Calculated properties

Calculations on SnNi₂Mg [Fm3̄m] with SevenNet-l3i5 (machine-learned potential) yield a formation energy from the elements of -0.29 eV/atom. With DFT (PBEsol), we obtain for TiCrCo4 [F-43m] a net magnetic moment μ of 1.15 μB per atom. Calculations on ordered FeTa₂S₂.₅Se₂.₅ [Cm] (no spin) with DFT-LDA yield a DOS within ~0.4 eV of E_F of 0.419 states/eV per atom. With DFT-LDA, we obtain for PbSi₃O₈ [Cmmm] (remark: doubtful: it includes the strain energy of another functional's geometry) a formation energy from the elements of -2.44 eV/atom. In experiments on HfO2 (monoclinic, P21/c) at ambient pressure, the smallest direct gap is 5.61 eV (powder, 300 K, diffuse reflectance). Calculations on rutile HfO₂ [P4₂/mnm] (at 6 GPa) with WC yield a calculated direct band gap of 4.012 eV. Calculations on SrCaZrMoO6 [Pmmm] with DFT (PBEsol) yield a volume of 13.0 Å³ per atom. With HSEsol, we obtain for GeTiO₄ [P312] (-0.5% biaxial strain in the (0001) plane) a calculated direct band gap of 5.789 eV. Calculations on AlCo₂CuO₄ [C2/m] with PET-OMAD-S (machine-learned potential) yield a Voigt–Reuss–Hill shear modulus of 79.61 GPa and an E_VRH of 209.4 GPa. With MACE-MPA-0 (machine-learned potential), we obtain for NiPtGeSi [P2₁/m] (+1% uniaxial strain along [100]) a volume of 14.6 Å³ per atom. With MACE-MPA-0 (machine-learned potential), we obtain for ordered NbSe₀.₅S₀.₅ [P6̄m2] a formation energy from the elements of -0.78 eV/atom. With DFT (PBEsol), we obtain for Ti₇C₃N₄ [I4mm] a formation energy from the elements of -1.53 eV/atom. Calculations on ordered Ga₀.₅Al₀.₅ [Aem2] with DFT (PBE) (remark: doubtful) yield a ⟨v_F⟩ of 6.962 10⁵ m/s. Calculations on In2Al2Sb3As [R3m] with PET-OMAD-S (machine-learned potential) (remark: without LO-TO splitting) yield an ω_max(Γ) of 345 1/cm. Calculations on NiPtIr₂Si₄ [Pm] (+1.2% biaxial strain in the (100) plane) with SevenNet-0 (machine-learned potential) yield a volume of 14.2 Å³ per atom. With DFT-LDA, we obtain for InAlO₃ [R3c] a volume of 9.9 Å³ per atom. Calculations on ordered Hf₀.₂₅Ti₀.₇₅O₂ [C2/m] with DFT (PBE) yield a distance from titanium to the closest atom in its first coordination shell of 1.951 angstrom and a first-shell Ti bond distance (max.) of 2.043 angstrom. Calculations on InLa₃Si [Pm3̄m] with PET-OMat-S (machine-learned potential) yield a speed of sound (longitudinal, polycrystalline) of 3.610 km/s, a v_t (polycrystal) of 2.189 km/s and an elastic-constant Debye temperature T_D of 215.8 K. With DFT (PBEsol), we obtain for AgLiTaNbO6 [R3] (+2% uniaxial strain along [0001], other dimensions held) a calculated electronic band gap of 2.24 eV. When unstrained AlN (P63mc) is measured, the electronic permittivity is 4.6. Calculations on w-AlN (-0.75% biaxial strain in the (0001) plane) with DFT (PBEsol) yield a frequency of the lowest Γ-point optical mode (negative values denote imaginary frequencies) of 231.3 1/cm and an average ε_∞ of 4.565. With RPBE+U, we obtain for ZrPb₃O₅ [I4/mcm] a m_e* of 0.83 m₀. As measured, unstrained TiBaO3 (R3m) has a volume of 12.84 Å³/atom (diffraction). With rigid-ion Morse (force field), we obtain for rhombohedral TiBaO₃ (-2% uniaxial strain along [0001]) (remark: doubtful) a volume of 12.7 Å³ per atom. Calculations on NbZrHf₂O₈ [Amm2] (+0.75% uniaxial strain along [100]) with DFT (PBEsol) yield a volume of 10.8 Å³ per atom. With mBJ, we obtain for MnCdS₂ [Cm] a maximum local spin moment of 4.357 μ_B. When PtCo (P4/mmm) at ambient pressure is measured, the volume is 13.34 Å³/atom (diffraction). Calculations on Bh PtCo [P6̄m2] (at 8 GPa) with DFT-LDA yield a volume of 12.4 Å³ per atom.